DFT results

At the HSE06 hybrid DFT level, LaTaO4 (space group I41/a) (at 5 GPa) shows a volume per atom of 14 A^3/atom. Measurements on LaTaO4 (Cmc21) at ambient pressure find a volume of 13.72 Å³/atom (diffraction).

According to SevenNet-l3i5 (machine-learned potential), intermetallic Sc2MnCuGa4 (space group Amm2, no. 38) has a volume per atom of 16 A^3/atom.

According to DFT (PBEsol), OSbSe (space group I4/mmm, no. 139) (remark: without LO-TO splitting) has a highest optical phonon frequency at Γ of 375 cm⁻¹.

At the r²SCAN+rVV10+SOC level, Sc2BiSbTe6 (space group Cm) (remark: doubtful: it includes the strain energy of another functional's geometry) shows a heat of formation of -0.8 eV/atom.

At the r2SCAN meta-GGA level, the chromium oxide CrO3 (space group Pm-3m, no. 221) (remark: not the ground state; doubtful) shows a volume per atom of 9 A^3/atom. In experiments on CrO3 (Ama2), the volume is 14.71 Å³/atom (diffraction).

At the HSE06 hybrid DFT level, kesterite Cu2GeS4Zn (space group I-4, no. 82) shows a K0 of 76 GPa.

At the r2SCAN meta-GGA level, intermetallic Mo5Ru3Ni2 (space group Cm, no. 8) shows a shortest Ni–X distance (X in the first shell) of 2.528 Å and a longest Ni–neighbour distance in the first coordination sphere of 2.928 Å.

At the HSE06 hybrid DFT level, the cadmium mercury sulfide Cd3HgS4 (space group Amm2, no. 38) (+1.5% (010) biaxial strain) shows a calculated band gap of 1.7 eV.